thallic fluoride (No. 71) by DFT (r2SCAN) => density 7.47 g/cm³, cohesive energy 3.11 eV/atom [expt.: TlF3 (orthorhombic, Pnma): density 8.65 g/cm³]
magnesium thioaluminate (No. 166) by DFT (r2SCAN) => bulk modulus 31 GPa
NiAs-type vanadium monophosphide(10-10) surface by DFT (PBEsol) => work function 4.81 eV
LaRhGe3 (No. 107) by DFT (PBEsol) => density 7.87 g/cm³, energy above competing phases -76 meV/atom, states at Fermi level 0.33 per eV per atom
Y4C7 (P21/c) by DFT (r2SCAN) => density 4.58 g/cm³, energy above competing phases -36 meV/atom, cohesive energy 6.79 eV/atom, states at Fermi level 0.00 per eV per atom
SrCa7V8O16 (C2) by DFT (r2SCAN) => calculated band gap 1.82 eV
Sr2Ag(AsO4)2 (No. 12) by DFT (r2SCAN) => formation energy -1.94 eV per atom
Hf4GeSi7 (No. 2) by DFT (r2SCAN) => formation energy -0.54 eV per atom
Hf2ReCu (Fm-3m), (331) surface by DFT (r2SCAN) => work function 3.96 eV
CrB-type ScSi (Cmcm), (111) surface by r²SCAN+rVV10 => work function 4.15 eV
YTi4N5(010) surface (No. 71) by DFT (r2SCAN) => work function 2.48 eV
KCuSe (No. 194) by HSE06 with spin-orbit coupling => calculated band gap 1.38 eV
Sc6Ru5Zn (No. 71) by DFT (r2SCAN) => density 7.03 g/cm³, energy above competing phases -16 meV/atom, cohesive energy 5.35 eV/atom, states at Fermi level 0.49 per eV per atom
La6Mg22Al(110) surface (No. 225) by DFT (r2SCAN) => adsorption energy of whole H2 in r2SCAN -0.16 eV
Y2Pd3Al5 (No. 72) by DFT (r2SCAN) => bulk modulus 108 GPa
K2SnS2 (No. 14) by r²SCAN+rVV10 => density 2.83 g/cm³, energy above competing phases 60 meV/atom, cohesive energy 3.37 eV/atom
Sc3TlB (No. 221) by r²SCAN+rVV10 => volume 20.2 Å³ per atom [expt.: volume 18.47 Å³/atom (diffraction)]
hexagonal yttrium disilicide by DFT (r2SCAN) => formation energy -0.55 eV per atom
Co14Ni (P42/mnm) by DFT (r2SCAN) => formation energy 0.06 eV per atom
Hf2Co3Ni4 (No. 12) by DFT (r2SCAN) => density 11.33 g/cm³, energy above competing phases 17 meV/atom, cohesive energy 5.42 eV/atom, states at Fermi level 0.65 per eV per atom
Gd2Co7 (No. 166) by DFT (r2SCAN) => volume 14.5 Å³ per atom [expt.: volume 14.70 Å³/atom (diffraction)]
CaPd2Zn9 (I41/amd) by DFT (r2SCAN) => formation energy -0.35 eV per atom
La4Ge5Si2 (P2/m) by DFT (r2SCAN) => formation energy -0.79 eV per atom
Sc4TiCo5(111) surface (No. 123) by r²SCAN+rVV10 => surface energy 2.28 J/m²
KZr5Te10 (P-1) by DFT (LDA) => density 5.26 g/cm³, states at Fermi level 0.38 per eV per atom
Pd5TlS(001) surface (No. 123) by DFT (r2SCAN) => work function 5.54 eV
monoclinic zirconium(IV) oxide, interstitial Pd by DFT (r2SCAN) => binding energy of one added Pd atom -3.82 eV, volume that one added Pd atom takes up 9.4 Å³, change of the cell's net moment with one Pd atom added 0.00 μB
Pt6Si5(100) surface (No. 11) by RPBE => adsorption energy of CO by RPBE -1.15 eV
CuGe12Si16Sb3 (No. 1) by hybrid DFT (HSE06) => calculated band gap 0.58 eV
LiTiPtAl (No. 216) by r²SCAN+rVV10 => shear modulus 93 GPa, Young's modulus 231 GPa
Y6Bi17NiO36 (P1) by DFT (r2SCAN) => formation energy -1.85 eV per atom
ZrZn2Ge2(151) surface (No. 63) by RPBE (remark: on (151), C next to Zn, O to Zr) => barrier to splitting gaseous CO2 in RPBE 0.63 eV, energy of CO2's fragments side by side in RPBE 0.38 eV, transition-state energy for splitting CO2 in RPBE 0.63 eV